Calculated properties

Within r2SCAN+D3(BJ), ordered Sr$_{0.5}$Ca$_{0.5}$ (space group R$\bar{3}$m, #166) is found to have a density of electronic states g(E) within roughly 0.2 eV on either side of the Fermi level of 1.257 states/eV per atom and an average band velocity magnitude at E$_F$ of 3.656 10⁵ m/s.
Within r2SCAN, GeNiPt (space group F$\bar{4}$3m, #216) (cell parameters taken from PdPtGe) is found to have a mean nearest-neighbour distance of 2.523 Å and a mean bond length between the Ni site and its 4 nearest neighbours of 2.523 Å.
Within r2SCAN-L, CoPt (space group Pmma, #51) is found to have an average volume per atom of 13.5 A^3/atom. Experimentally, CoPt (P4/mmm) has a volume of 13.34 Å³/atom (diffraction).
CdBeSSe (space group Pmn21) (+2.4% biaxial strain in the (001) plane, other dimensions held) was studied in PBEsol (remark: without LO-TO splitting), where its ω$_{max}$(Γ) equals 533 cm-1.
Within r2SCAN, O$_2$Rb$_2$Zn (space group I4/mmm, #139) is found to have a theoretical min. direct gap of 2.391 eV.
Within PET-OMAD-S (machine-learned potential), O$_8$Ta$_2$Zn$_3$ (space group Cmce, #64) is found to have an average volume per atom of 12.1 A^3/atom. As measured, O8Ta2Zn3 (C2/c) has a volume of 12.26 Å³/atom (diffraction).
Al$_2$As$_3$B (space group I$\bar{4}$m2, #119) ((001) plane strained biaxially by -1.5%) was studied in PBEsol, where its energy relative to the unstrained structure equals 4.092 meV per atom and its average in-plane stress (σ$_{xx}$ + σ$_{yy}$)/2 (tensile > 0) equals -2.263 GPa.
Within r2SCAN, Ag5In (space group R32) is found to have an enthalpy of formation of -0.04 eV/atom.
Within PBEsol, ordered Sr$_2$MgSb$_{1.5}$As$_{0.5}$ (space group Cm, #8) is found to have an effective mass of electrons of 0.30 mₑ.
Within TPSS, AlW (space group P4/nmm, #129) is found to have an average volume per atom of 15.3 A^3/atom.
CoCuNi (space group P3m1, #156) was studied in MACE-MPA-0 (machine-learned potential), where its enthalpy of formation equals 0.06 eV/atom.
ZnTiF$_6$ (zinc fluorotitanate) (space group Fm$\bar{3}$m, #225) ((001) plane strained biaxially by +3%) was studied in r2SCAN, where its lowest zone-center optical phonon frequency (negative if imaginary) equals 38.28 cm-1, its average electronic part of the relative permittivity equals 2.335, its static refractive index n(0) averaged over directions equals 1.528 and its refractive index difference n$_e$ − n$_o$ equals -0.006.
CMoNbRu (space group P$\bar{6}$m2, #187) was studied in HSE06, where its average volume per atom equals 13.1 A^3/atom.
Within PET-OMAD-S (machine-learned potential), MgBeGe2P4 (space group I-4) (+2% biaxial strain in the (110) plane) is found to have an average volume per atom of 20.1 A^3/atom.
Pb$_3$SSe$_2$ (space group C2/c, #15) was studied in HSE06, where its theoretical min. direct gap equals 0.719 eV.
Within PBEsol, spinel magnesium orthogermanate is found to have a theoretical bandgap of 3.22 eV. When Mg2GeO4 (spinel, Fd-3m) is measured, the optical gap is 5.1 eV (film, spectroscopic ellipsometry).
Within PET-OMAD-S (machine-learned potential), ordered AlAs$_{0.625}$Sb$_{0.375}$ (space group R3m, #160) is found to have an average volume per atom of 25.1 A^3/atom.
Within PBEsol, IrPtRhTi (space group Pmmm, #47) is found to have an average volume per atom of 14.1 A^3/atom.
Within rev-vdW-DF2, AgBaNaS$_4$Sn (space group I$\bar{4}$, #82) is found to have an enthalpy of formation of -1.07 eV/atom.
Within rMS-RPBEl, Ti2Mo2Pt (space group I4/mmm) is found to have an enthalpy of formation of -0.55 eV/atom.
Within WC, BaTe$_2$Y (space group P4/mmm, #123) is found to have a theoretical bandgap of 0.00 eV.
ordered Hf$_{0.5}$Zr$_{0.5}$Li (space group P4mm, #99) was studied in HSE06, where its enthalpy of formation equals 0.09 eV/atom.
La2ZnGe (space group Fm-3m) was studied in r2SCAN, where its theoretical bandgap equals 0.00 eV.
Within PET-OMat-S (machine-learned potential), ordered Hf$_{0.5}$Ti$_{0.5}$Al$_3$ (space group P$\bar{6}$m2, #187) is found to have an average volume per atom of 16.6 A^3/atom.